{"compound": "FeGa", "space_group": "P4/mmm", "method": "DFT-r2SCAN", "heat of formation [eV per atom]": -0.1}
{"compound": "CNd7O10", "space_group": "P-1", "method": "DFT-r2SCAN", "heat of formation [eV per atom]": -3.3}
{"compound": "MnNi2O14Re2Te", "space_group": "P-31c", "method": "r²SCAN+U+rVV10", "heat of formation [eV per atom]": -1.6}
{"compound": "RbY21Ni14Si14Cl14", "space_group": "P-3", "method": "r²SCAN+rVV10", "heat of formation [eV per atom]": -1.4}
{"compound": "Au2Y", "space_group": "I4/mmm", "method": "r²SCAN+rVV10", "heat of formation [eV per atom]": -0.9, "experimental value": "formation enthalpy = -253.8 kJ/mol (high-temperature direct synthesis calorimetry)"}
{"compound": "Al2CrLa3O9", "space_group": "C2", "method": "DFT-r2SCAN", "heat of formation [eV per atom]": -3.5}
{"compound": "BaTaSbO6", "space_group": "P312", "method": "DFT-r2SCAN", "heat of formation [eV per atom]": -2.6}
{"compound": "BCuPt2", "space_group": "Cmcm", "method": "DFT-r2SCAN", "heat of formation [eV per atom]": -0.3}
{"compound": "Se30Ta37", "space_group": "Pm", "system": "spin polarisation off", "method": "r²SCAN+rVV10", "heat of formation [eV per atom]": -0.7}
{"compound": "BaO4Tm2", "space_group": "Pnma", "method": "DFT-r2SCAN", "heat of formation [eV per atom]": -3.7}
{"compound": "AgInSe2", "space_group": "R-3m", "method": "DFT-r2SCAN", "heat of formation [eV per atom]": -0.5, "experimental value": "AgInSe2 (I-42d): formation enthalpy = -0.6265 eV/atom"}
{"compound": "fluorite-type CoSi2", "space_group": "Fm-3m", "system": "no spin", "method": "DFT-r2SCAN", "heat of formation [eV per atom]": -0.4, "experimental value": "CoSi2 (Fm-3m): formation enthalpy = -99 kJ/mol, or -0.342 eV/atom (298 K)"}
{"compound": "S16SrZn15", "space_group": "Pm", "method": "DFT-PBEsol", "heat of formation [eV per atom]": -0.9}
{"compound": "3R-CuFeO2", "method": "r²SCANh", "heat of formation [eV per atom]": -1.3, "experimental value": "formation enthalpy = -512.9 kJ/mol (298 K, Kubaschewski's thermochemical tables)"}
{"compound": "YBiO4", "space_group": "I41/amd", "method": "DFT-r2SCAN", "heat of formation [eV per atom]": -2.1}
{"compound": "CsS2Ti", "space_group": "Immm", "system": "spin polarisation off", "method": "DFT-r2SCAN", "heat of formation [eV per atom]": -1.6}
{"compound": "N27Zr26", "space_group": "Fm-3m", "method": "DFT-r2SCAN", "heat of formation [eV per atom]": -1.9}
{"compound": "Li2MgHf2N4", "space_group": "R-3m", "method": "DFT-r2SCAN", "heat of formation [eV per atom]": -1.5}
{"compound": "ZrNiAs", "space_group": "P-6m2", "method": "OFR2", "heat of formation [eV per atom]": -0.9}
{"compound": "CuMoO4-III", "method": "DFT-r2SCAN", "heat of formation [eV per atom]": -1.6, "experimental value": "formation enthalpy = -225 kcal/mol (298 K)"}
{"compound": "Al6Ba4O14", "space_group": "I-42m", "method": "DFT-r2SCAN", "heat of formation [eV per atom]": -3.1}
{"compound": "CrNbO4", "space_group": "I4_1md", "method": "DFT-HSE06", "heat of formation [eV per atom]": -2.6}
{"compound": "B6C6Ca2Th", "space_group": "Pbam", "method": "DFT-PBEsol", "heat of formation [eV per atom]": -0.4}
{"compound": "CuS8Ti4", "space_group": "F-43m", "method": "DFT-r2SCAN", "heat of formation [eV per atom]": -1.4}